PET-OMAD-S+D3(BJ) (machine-learned potential) predicts that AlIn$_{5}$As$_{2}$P$_{4}$ in P1, #1 (-0.5% biaxial strain in the (010) plane) has an atomic volume of 24.5 Å3/atom.
PBEsol predicts that Fe3Zn2Sn in P-3m1 has a formation energy of 0.16 eV per atom.
PBEsol gives Pt$_{5}$CoFe in R3m, #160 a magnetic moment per atom of 0.90 μ_B/atom.
PET-OMat-S (machine-learned potential) gives CaSr$_{2}$BaS$_{4}$ in Cmmm, #65 (-2% biaxial strain in the (001) plane) an atomic volume of 27.3 Å3/atom.
PBEsol predicts that HgS in R3m has an atomic volume of 25.5 Å3/atom. Experimentally, HgS (F-43m) has a volume of 25.05 Å³/atom (diffraction).
PBEsol predicts that Ag$_{3}$Ir$_{3}$Ru$_{2}$ in Pmm2, #25 (on the lattice of Ru2Co3Ag3) has an average nearest-neighbor distance of 2.650 Å and an average of the 12 shortest interatomic distances from the Ir site of 2.688 Å.
PET-MAD-S 1.6 (machine-learned potential) gives Sn$_{8}$Rh$_{4}$LaCa$_{3}$ in Cm, #8 (at 2 GPa) an atomic volume of 21.9 Å3/atom.
PBEsol+DMFT gives VTi$_{2}$S$_{4}$Te$_{2}$ in P3m1, #156 a largest lasting magnetic moment of any d shell in the paramagnetic regime of 0.794 μ_B, a maximum instantaneous local moment of a d shell of 2.024 μ_B and a quasiparticle mass renormalisation of 1.559.
optPBE-vdW gives ordered RuSi$_{0.5}$Ge$_{0.5}$ in P$\bar{3}$m1, #164 a density of states within about 0.4 eV of the Fermi energy of 0.251 states/eV per atom.
r2SCAN+rVV10 gives Cr$_{7}$Ge in Pm$\bar{3}$, #200 a formation energy of 0.25 eV per atom.
OFR2 predicts that TiMoSe$_{4}$ in Cmmm, #65 has a density of states within about 0.2 eV of the Fermi energy of 0.762 states/eV per atom.
MACE-MPA-0 (machine-learned potential) gives SnSiGe2 in Pmm2 an isotropic shear modulus μ (Hill approximation) of 27.08 GPa, an aggregate Young's modulus Y (VRH) of 71.13 GPa, a Poisson's ratio (Voigt–Reuss–Hill average) of 0.313, an estimated Vickers hardness (empirical correlation) of 4.090 GPa, a longitudinal wave speed c$_{L}$ in a polycrystal of 4.540 km s⁻¹ and a transverse sound velocity v$_{t}$ of the polycrystalline aggregate of 2.368 km s⁻¹.
LDA predicts that HfTa2Fe3 in P4/mmm has a formation energy of -0.28 eV per atom.
r2SCAN predicts that Al$_{8}$Fe$_{4}$La in I4/mmm, #139 (spins alternating (110) planes) has a magnetic moment per atom of 0.00 μ_B/atom.
PBEsol predicts that PdTiGe in Pnma, #62 has an atomic volume of 15.2 Å3/atom. Measurements on PdTiGe (P-62m) find a volume of 15.52 Å³/atom (293 K, diffraction).
HSE06 gives CdMgSeTe in R3m, #160 a length of lattice vector a of 4.430 Å, a c-axis length of 21.76 Å, a density of 4.625 g/cc, an average nearest-neighbor distance of 2.686 Å, a shortest Cd nearest-neighbour distance of 2.665 Å and a maximum first-shell bond length around cadmium of 2.787 Å.
rev-vdW-DF2 gives MoW$_{3}$Se$_{4}$Te$_{4}$ in Pm, #6 (+1.5% biaxial strain in the (001) plane) a density of states within about 0.4 eV of the Fermi energy of 0.314 states/eV per atom, an energy relative to the unstrained structure of 5.694 meV per atom and an average in-plane stress (tensile positive) of 2.469 GPa.
LDA predicts that chromium monosilicide (CrSi) in P2$_{1}$/c, #14 (-1% uniaxial strain along [100]) has a calculated electronic band gap of 0.00 eV. Experimentally, unstrained CrSi (P213) has a band gap of 0 eV (metallic, no gap).
DD-r2SCANH gives HfLa$_{2}$CaO$_{6}$ in R$\bar{3}$, #148 a calculated minimum direct band gap of 7.069 eV and an optical transition energy (median) of 11.11 eV.
revTPSS predicts that calcium nickel nitride (CaNiN) in P4/mmm, #123 (+1.6% uniaxial strain along [001]) has a density of states within about 0.2 eV of the Fermi energy of 0.531 states/eV per atom and a Fermi-surface average of v$_{F}$ of 4.320 10⁵ m/s.
r2SCAN gives InIrY in C2/m, #12 a formation energy of -0.70 eV per atom.
HSE06 predicts that ZnAgZr in P$\bar{6}$2m, #189 has an atomic volume of 18.5 Å3/atom.
HSEsol predicts that AlAgBaF$_{6}$ in P312, #149 has a photon energy at which the absorption coefficient reaches 10 μm⁻¹ of 8.147 eV, a R(589 nm) of 3.216 %, a RI at 589 nm of 1.437, an extinction coefficient at 589 nm of 0.000, a RI at 193 nm of 1.543 and an extinction coefficient at 193 nm of 0.017.
mBEEF predicts that LaMg$_{2}$As$_{2}$ in P$\bar{3}$m1, #164 (+4.5% biaxial strain in the (0001) plane) (remark: doubtful) has an energy relative to the unstrained structure of 31.76 meV per atom.
BLYP gives Zn$_{5}$CaO$_{6}$ in P3m1, #156 an atomic volume of 13.6 Å3/atom.
PBEsol gives TlHg$_{2}$LiTe$_{4}$ in Fmm2, #42 an atomic volume of 33.9 Å3/atom.
WC predicts that NiPt$_{2}$ in P$\bar{3}$m1, #164 has a magnetic moment per atom of 0.48 μ_B/atom.
PBEsol+DMFT predicts that Ni$_{3}$Pt$_{2}$Fe$_{3}$Mn$_{2}$ in P4/mmm, #123 has a largest lasting magnetic moment of any d shell in the paramagnetic regime of 3.444 μ_B and a maximum instantaneous local moment of a d shell of 3.624 μ_B.
M06-SX gives chalcostibite CuSbS2 in Pnma a calculated minimum direct band gap of 2.138 eV and an optical transition energy (median) of 4.641 eV. Experiment gives it a smallest direct gap of 1.41 eV (orthorhombic chalcostibite, powder, UV-VIS-NIR diffuse reflectance).
r2SCAN gives Al$_{6}$CrHf in P4/mmm, #123 (remark: doubtful) an isotropic shear modulus μ (Hill approximation) of 91.44 GPa, an aggregate Young's modulus Y (VRH) of 214.0 GPa, a c$_{11}$ of 198.5 GPa, a c$_{12}$ of 76.44 GPa, a c$_{13}$ of 49.45 GPa and a c$_{33}$ of 226.6 GPa.
PET-OMat-S (machine-learned potential) predicts that Co$_{6}$FeMn in Cmmm, #65 has a formation energy of 0.05 eV per atom.
PBEsol predicts that AuNi$_{2}$Zn$_{9}$ in P4/mmm, #123 has a calculated electronic band gap of 0.00 eV.